First-principles data

rhombohedral Al₂PAs [R3̄m]
functional: PBEsol
bulk modulus: 71 GPa

rhombohedral As₂Ge₃S₃Te₃ [R3m]
functional: r²SCAN+SOC
density of states within about 0.4 eV of the Fermi level: 0.201 states/eV per atom

monoclinic ZrTeSe₄ [C2/m]
functional: LDA
mean electron mass: 0.12 m_e

rhombohedral AgSb₂Se₄ [R3̄m]
functional: MACE-MPA-0 (machine-learned potential)
remark: doubtful: it includes the strain energy of another functional's geometry
energy of formation: -0.20 eV/atom

rhombohedral CuGaSi₂O₆ [R3], +2% (0001) biaxial strain
functional: HSE06
volume: 9.1 Å³/atom

La₂Zr₂O₇ pyrochlore
functional: HSE06
calculated band gap: 5.66 eV

triclinic Al₅GaN₅As [P1], (001) in-plane biaxial strain of +2.4%, no out-of-plane cell relaxation
functional: r²SCAN+D3(BJ)-ATM
calculated band gap: 1.19 eV

tetragonal BaCa₃Mg₄Sb₄H₄ [I4mm]
functional: PBEsol
volume: 21.4 Å³/atom

rhombohedral Ti₄IrNi₃ [R3̄m], -0.8% (0001) biaxial strain
functional: HSE06
volume: 13.7 Å³/atom

CaInVF6 [P312], +2% uniaxial strain along [0001], other dimensions held
functional: HSE06
net moment: 0.22 μB/atom

monoclinic Ca₂InAgTe₄ [P2/m]
functional: r2SCAN
volume: 30.3 Å³/atom

tetragonal TaZnAl₂ [I4̄m2]
functional: PBEsol
remark: without LO-TO splitting
top optical phonon: 367 cm-1

tetragonal Mo₄IrRhCu₂ [P4/mmm], -3% (001) biaxial strain
functional: LDA
density of states within about 0.2 eV of the Fermi level: 0.982 states/eV per atom

Li2CdGeSe3Te [Cm]
functional: r2SCAN
volume: 26.0 Å³/atom

tetragonal CrB
functional: r2SCAN
lattice constant a: 2.903 Å
lattice constant c: 15.60 Å
density: 6.346 g/cm³
mean distance to the nearest neighbour: 1.959 Å
shortest distance from Cr to its first shell of neighbours: 2.146 Å
longest distance from Cr to its first shell of neighbours: 2.258 Å
experiment: a = 2.94, c = 15.72 Å (MoB type (low-temperature modification)), density 6200 kg/m³ (tetragonal)

HfTiZr2O2 [P1], at 1.5 GPa
functional: HSE03
calculated band gap: 0.00 eV

cristobalite-type GeO₂ [P4₁2₁2]
functional: LDA
calculated band gap: 3.43 eV
experiment: GeO2 (rutile, P42/mnm): band gap 4.68 eV (10 K, optical absorption)

triclinic B₅P₂AsSb₂ [P1], P1-ordered, unlike-pair fraction 44%
functional: MACE-MPA-0 (machine-learned potential)
volume: 14.7 Å³/atom

tetragonal Fe₂Ru₉Au [P4/mmm]
functional: SCAN
remark: doubtful
density of states within about 0.4 eV of the Fermi level: 1.002 states/eV per atom
spin polarisation near the Fermi level: 3.00 %
largest spin moment on one atom: 2.716 μB

tetragonal Y₂SiMoO₈ [I4̄]
functional: PBEsol
remark: doubtful
hole mass (harmonic mean over directions): 3.789 m_e

orthorhombic CS₂ [Pnma], at a pressure of 0.5 GPa
functional: MACE-MPA-0+D3(BJ) (machine-learned potential)
remark: doubtful: it relaxed to a cell whose proportions differ from the given one's by over 8%; without LO-TO splitting
top optical phonon: 1536 cm-1
experiment: CS2 (Cmce) at ambient pressure: highest zone-centre phonon 1530 cm⁻¹ (ATR infrared)

Ta4AlSn [I422]
functional: r2SCAN
density of states within about 0.2 eV of the Fermi level: 0.649 states/eV per atom
shear modulus (Hill average): 83.11 GPa
Young's modulus (Hill average): 216.8 GPa
elastic constant C11: 267.8 GPa
elastic constant C12: 180.5 GPa
elastic constant C13: 116.0 GPa

tetragonal Fe₂NiPd [P4/nmm]
functional: LDA
energy of formation: 0.03 eV/atom

triclinic C₁₆H₄Cl₄N₄ [P1̄], at a pressure of 4 GPa
functional: SG4
mean electron mass: 1.42 m_e

rhombohedral TiTa₂SnC₄ [R3m]
functional: PET-OMAD-S (machine-learned potential)
remark: without LO-TO splitting
top optical phonon: 692 cm-1

monoclinic In₂NP [Cm]
functional: r2SCAN
volume: 20.2 Å³/atom

Ga6PAs5 [Cm], -3% biaxial strain in the (010) plane
functional: HSE06@PBE
calculated band gap: 1.42 eV

In5PBi4 [I-4], at 3 GPa
functional: PBEsol
volume: 32.5 Å³/atom

hexagonal CrAu₃ [P6₃/mmc], ferromagnetic alignment
functional: r2SCAN
net moment: 1.11 μB/atom

orthorhombic CsRbCd₂SbAs [Amm2]
functional: LDA
remark: doubtful: it includes the strain energy of another functional's geometry
energy relative to the Imm2 order: -4.333 meV/atom

tetragonal TiTa₂Si₂ [P4/mbm]
functional: PBEsol
density of states within about 0.2 eV of the Fermi level: 0.290 states/eV per atom

orthorhombic Mg₃Hg₂S₄Te [Imm2]
functional: PBEsol
hole mass (harmonic mean over directions): 0.491 m_e